{"formula": "cubic H1 Sn1 Ti3", "sg": "Pm-3m, No. 221", "case": "(100)-oriented surface", "xc": "r2SCAN+rVV10", "surface energy σ [J/m2]": 1.9}
{"formula": "orthorhombic La1 Pb1 Sb1 Th1", "sg": "Pmm2, No. 25", "xc": "PBEsol", "ΔE_f [eV/atom]": -0.8}
{"formula": "trigonal B6 Cd2 Hf5 Sn3", "sg": "P3m1, No. 156", "xc": "r2SCAN", "ΔE_f [eV/atom]": -0.7}
{"formula": "LuAlCO", "sg": "R-3m", "case": "(01-12) surface", "xc": "r2SCAN", "VBM depth below vacuum [eV]": 3.6}
{"formula": "rutile TiO2", "sg": "P4_2/mnm, No. 136", "case": "(110)-oriented surface", "xc": "band alignment in G0W0 (on r2SCAN's bands)", "G0W0 ionization potential [eV]": 8.16, "G0W0 electron affinity of the most stable surface [eV]": 4.77, "experimental value": "ionisation energy 8.2 eV ((110) face); TiO2 (rutile, P42/mnm): electron affinity 4 eV (single crystal, derived from Au barrier height, assuming effective mass 9 m0, Au Schottky barrier)"}
{"formula": "Al2O3: α-Al2O3 with 1 O and 1 H added, in charge state −1, structure 2407b0", "xc": "r2SCAN", "energy relative to the initial configuration [eV]": -1.35}
{"formula": "tetragonal H1 Se1 Y1", "sg": "P4/nmm, No. 129", "case": "(001)-oriented surface", "xc": "r2SCAN+rVV10", "VBM depth below vacuum [eV]": 5.8}
{"formula": "cubic F6 Ni1 Rb2", "sg": "Fm-3m, No. 225", "xc": "r2SCAN", "total magnetic moment per atom [μ_B/atom]": 0.0}
{"formula": "GeSi alloy (Si content: 45%, Ga concentration: 10^20.55/cm³, growth: 600 °C in 10^−1 bar hydrogen, post-growth anneal: 300 °C)", "xc": "HSE (25% exact exchange in Si, 33% in Ge) defect energies with mass action", "log₁₀ of the hole density in cm⁻³": 20.55}
{"formula": "OV⁰ in 3C-SiC at (+0.5, +0.5, −2)% strain", "xc": "r2SCAN with broken-symmetry determinants", "energy of the singlet state above the triplet [eV]": 0.18}
{"formula": "tetragonal Li3 S4 V1", "sg": "I-42m, No. 121", "xc": "r2SCAN+rVV10", "total magnetic moment per atom [μ_B/atom]": 0.0}
{"formula": "tetragonal B1 Nb1 O4", "sg": "I4_1/amd, No. 141", "xc": "HSE06", "calculated VBM–CBM gap [eV]": 4.3}
{"formula": "tetragonal Li1 O2 Sc1", "sg": "I4_1/amd, No. 141", "xc": "rev-vdW-DF2", "ΔE_f [eV/atom]": -3.2}
{"formula": "tetragonal Mg2 Po1 Se1", "sg": "I-42d, No. 122", "xc": "HSE06", "calculated E_g (direct) [eV]": 2.33}
{"formula": "three-coordinated O vacancy next to Ti and Al dopants in HfO2 (Δμ(O) = −1.7 eV)", "xc": "VASP (HSE06 single points, Freysoldt)", "adiabatic detrapping energy of the first captured electron [eV]": 2.33, "correlation energy U of the defect center [eV]": 1.29, "binding energy [eV]": 1.71}